Simulation summary

Q: What does revPBE give for the Sn₃Ge₃SeS₂Te₃ (010) surface [Cm, monoclinic] (12.4 Å film)?
A: The ionization energy is 4.5 eV.

Q: What does HSE06 give for a freestanding sheet of Ga₃P₃H₂ [R3m, rhombohedral] (2 layers) (remark: doubtful)?
A: The ionization energy is 3.2 eV.

Task: estimate the PBE result for a freestanding sheet of MnP₂SnS₆.
Answer: ionization energy 5.2 eV

Task: estimate the HSE06 result for the (11-20) surface of CdZn4S3Te2 [R3m] (8.3 Å film).
Answer: ionization energy 6.1 eV

Task: estimate the PBE+D3(BJ) result for a sheet of PtS2 [P-3m1] (2 layers).
Answer: ionization energy 5.5 eV

Task: estimate the r2SCAN+D3(BJ) result for a freestanding sheet of ordered BiOBr₀.₅Cl₀.₅ [Imma, orthorhombic] (1 layer).
Answer: ionization energy 7.6 eV

Q: What does PBE+D3 give for a sheet of Cu2Te4BrCl?
A: The ionization energy is 5.1 eV.

Task: estimate the PBE result for the (001) surface of α-cristobalite SiO2 [P41212] (5.3 Å film).
Answer: ionization energy 8.0 eV
Experiment gives SiO2 (amorphous) an ionisation energy of 9.4 eV.

Task: estimate the PBEsol+D3(BJ) result for the ordered Sn₀.₅Si₀.₅O₂ (100) surface [P-42₁m, tetragonal] (4.5 Å film).
Answer: ionization energy 8.0 eV

Task: estimate the LDA result for a freestanding sheet of ordered Hf₀.₇₅Zr₀.₂₅SSe [P3m1, trigonal] (1 layer).
Answer: ionization energy 5.9 eV

Task: estimate the PBE result for the (100) surface of YSc2InN4 [I-4m2] (9.3 Å film).
Answer: ionization energy 3.4 eV

Task: estimate the HSE06@PBE result for the tetragonal magnesium hydride (100) surface (9.0 Å film).
Answer: ionization energy 6.9 eV

Task: estimate the PBEsol result for the B₂NP (11-20) surface [R3m, rhombohedral] (8.7 Å film).
Answer: ionization energy 4.9 eV

Task: estimate the LDA result for the ordered Si₀.₅Sn₀.₅ (100) surface [Imm2, orthorhombic] (6.3 Å film, hydrogen-capped).
Answer: ionization energy 4.7 eV

Task: estimate the PBEsol+D3 result for a freestanding sheet of BiSbSeTe₂ [R3m, rhombohedral] (2 layers) (remark: doubtful).
Answer: ionization energy 4.6 eV

Q: What does PBE+D3(BJ) give for a sheet of 2H-SnS2 [P-3m1] (5 layers)?
A: The ionization energy is 6.6 eV.
In experiments on SnS2 (P-3m1), the ionisation energy is 6.54 eV.

Task: estimate the HSE06@PBE result for the BiNaSSe (11-20) surface [R3m, rhombohedral] (4.1 Å film).
Answer: ionization energy 5.5 eV

Task: estimate the r2SCAN result for the ordered Mg₀.₅Cd₀.₅S₀.₅Se₀.₅ (11-20) surface [P3m1, trigonal] (6.3 Å film).
Answer: ionization energy 6.4 eV

Task: estimate the PBE result for a (110)-cut slab of ordered Sc₀.₅In₀.₅N (about 9 Å thick ({100} on the underlying cubic axes)).
Answer: ionization energy 3.8 eV

Task: estimate the PW91 result for the ordered Cd₀.₅Zn₀.₅Te (11-20) surface [R3m, rhombohedral] (6.8 Å film).
Answer: ionization energy 5.3 eV

Task: estimate the PBE result for the (110) surface of ZnTe [F-43m] (8.7 Å film).
Answer: ionization energy 5.2 eV
When the (110) surface of ZnTe (F-43m) is measured, the ionisation energy is 5.76 eV ((110) face).

Task: estimate the r2SCAN result for a freestanding sheet of Ge₃H.
Answer: ionization energy 4.5 eV

Q: What does r2SCAN+rVV10 give for a sheet of BiSbTe3 [P21/m] (2 layers)?
A: The ionization energy is 4.9 eV.

Q: What does LDA give for the (110) surface of RhTaO4 [I41md] (4.7 Å film)?
A: The ionization energy is 7.3 eV.

Task: estimate the PBE result for the Al₂CTe (11-20) surface [R3m, rhombohedral] (11.0 Å film).
Answer: ionization energy 4.6 eV

Q: What does PBEsol give for the (11-20) surface of InGaPSb [R3m] (8.4 Å film)?
A: The ionization energy is 4.8 eV.

Task: estimate the PBE+D3 result for the ordered Mg₀.₅Hg₀.₅Se (11-20) surface [P3m1, trigonal] (4.3 Å film).
Answer: ionization energy 5.9 eV

Q: What does HSE06 give for a sheet of SnPtS2Se2 [Pm] (3 layers) (remark: doubtful)?
A: The ionization energy is 6.6 eV.

Q: What does vdW-DF-C09 give for a sheet of α-SnO [P4/nmm] (1 layer)?
A: The ionization energy is 5.3 eV.
When SnO (P4/nmm) is measured, the ionisation energy is 4.65 eV (film, p-type, measured in air, photoelectron spectroscopy in air).

Q: What does r2SCAN give for the (010) surface of Cd3S2Se [Imm2] (12.6 Å film)?
A: The ionization energy is 6.0 eV.

Task: estimate the PBEsol result for the (11-20) surface of BP [R-3m] (6.4 Å film).
Answer: ionization energy 5.3 eV

Q: What does PBE give for the Hg₂CdSeTe₂ (11-20) surface [P3m1, trigonal] (9.2 Å film)?
A: The ionization energy is 5.2 eV.